According to vdW-DF-C09, hcp Sc (space group P63/mmc) has a mean density of states in a window of roughly ±0.4 eV centred on EF of 1.771 states/eV per atom.
At the PBEsol level, Nb incorporated on the Ta sublattice in TaRe (space group Cmmm) (site fraction 1/16) shows a mean density of states in a window of roughly ±0.4 eV centred on EF of 0.523 states/eV per atom.
In the lab, Pd (Fm-3m) shows a volume of 14.71 Å³/atom (diffraction). At the PBE level, fcc Pd shows a cell volume per atom of 15.3 Å3/atom.
According to PBE, the (110) surface of ZrSiO4 (space group I41/amd) (4.7 Å film) has an IP of 7.82 eV.
At the PBEsol level, ZnCd4S4Se (space group Cm) shows a formation energy of -0.63 eV/atom.
At the r2SCAN level, the (001) surface of CaI2 (space group Pnnm) (11.4 Å thick film) shows an IP of 6.26 eV.
At the PBEsol level, HfTiN (space group Pmn21) shows a cell volume per atom of 13.6 Å3/atom.
In experiments on undoped CaTe (Fm-3m), the optical gap is 4.1 eV. According to HSE06@PBE, S incorporated on the Te sublattice in rock-salt CaTe (space group Fm-3m) (site fraction 1/16) has a theoretical largest energy gap near the Fermi level of 2.478 eV and a theoretical energy of the lowest unoccupied state relative to the highest occupied state of 2.478 eV.
At the r2SCAN level, SnSi2N4 (space group Pm) shows a crystal density of 4.545 g/cm^3, a mean nearest-neighbour (NN) spacing of 1.790 Å, an a-axis length of 7.816 Å, a length of lattice vector b of 3.063 Å, a lattice parameter c of 7.906 Å and a β angle of the conventional unit cell of 116.9 degrees.
At the PBEsol level, Ga3Sc2AlPN5 (space group P3) shows a cell volume per atom of 13.2 Å3/atom.
When TiSi2 (Fddd) is measured, the work function is 4 eV. At the MS2 level, the (001) surface of C54-TiSi2 (6.4 Å thick film) shows a work function φ of 3.81 eV.
In the lab, Al2O3 (phase not stated) shows a mean surface energy of 0.905 J/m² (polycrystal). At the rVV10 level, the (11-20) surface of Al2O3 (space group R3m) (9.1 Å film) (remark: doubtful: it includes the strain energy of another functional's geometry) shows a surface energy of 1.70 J m-2.